{"formula": "BaZrN2", "sg": "R-3m", "case": "(10-10) plane strained biaxially by +0.8%", "xc": "LDA", "remark": "doubtful: the average over energy may be far from the value at the Fermi level itself, and can even change the other way", "density of states within about 0.2 eV of the Fermi level [states/eV per atom]": 0.174}
{"formula": "trichromium silicide", "sg": "Fm-3m", "xc": "optB86b-vdW", "density of states within about 0.2 eV of the Fermi level [states/eV per atom]": 0.885, "mean Fermi velocity [10⁵ m/s]": 2.784, "spin polarisation near the Fermi level [%]": -2.13, "shear modulus (Hill average) [GPa]": 87.30, "Young's modulus (Hill average) [GPa]": 230.5, "elastic constant C11 [GPa]": 281.7, "measured": "Cr3Si (Pm-3n): shear modulus 137 GPa, Young's modulus 342 GPa (single crystal, Voigt-Reuss mean of ultrasonic elastic constants)"}
{"formula": "Pd6BiAs", "sg": "R-3m", "case": "+1.5% axial strain along [0001] at fixed cross-section", "xc": "PBEsol", "density of states within about 0.2 eV of the Fermi level [states/eV per atom]": 0.619, "energy relative to the unstrained cell [meV/atom]": 2.538, "uniaxial stress, positive in tension [GPa]": 3.308}
{"formula": "ordered Zr0.5Ti0.5Ir3", "sg": "Fm-3m", "case": "+0.8% uniaxial deformation along [001]", "xc": "PBEsol", "density of states within about 0.2 eV of the Fermi level [states/eV per atom]": 0.723, "energy relative to the unstrained cell [meV/atom]": 0.761, "uniaxial stress, positive in tension [GPa]": 2.234}
{"formula": "Nb2CS2", "sg": "R-3m", "xc": "BEEF-vdW", "density of states within about 0.2 eV of the Fermi level [states/eV per atom]": 0.328}
{"formula": "Zr2RuPt3Si4", "sg": "P-4m2", "xc": "HSE06", "density of states within about 0.2 eV of the Fermi level [states/eV per atom]": 0.253}
{"formula": "HfPdNi2Si4", "sg": "Pm", "case": "+2.4% uniaxial deformation along [001]", "xc": "PBEsol", "density of states within about 0.2 eV of the Fermi level [states/eV per atom]": 0.435, "energy relative to the unstrained cell [meV/atom]": 0.639, "uniaxial stress, positive in tension [GPa]": 0.069}
{"formula": "Ta6Mo", "sg": "I4/mmm", "xc": "OFR2", "density of states within about 0.2 eV of the Fermi level [states/eV per atom]": 1.181}
{"formula": "TiWCo4Ag2", "sg": "P-4m2", "xc": "LDA (VWN)", "density of states within about 0.2 eV of the Fermi level [states/eV per atom]": 0.432}
{"formula": "LaRuPbSi", "sg": "P2_1/m", "xc": "HSE06", "density of states within about 0.2 eV of the Fermi level [states/eV per atom]": 0.294}
{"formula": "TaMoN", "sg": "P4/nmm", "case": "+1% uniaxial deformation along [001]", "xc": "r2SCAN", "density of states within about 0.2 eV of the Fermi level [states/eV per atom]": 0.252, "energy relative to the unstrained cell [meV/atom]": 1.486, "uniaxial stress, positive in tension [GPa]": 4.207}
{"formula": "ZrCrIr6", "sg": "P4/mmm", "case": "same cell size and shape as VCrIr6", "xc": "r2SCAN", "density of states within about 0.2 eV of the Fermi level [states/eV per atom]": 0.628, "spin polarisation near the Fermi level [%]": 24.72, "largest spin moment on one atom [μB]": 2.021}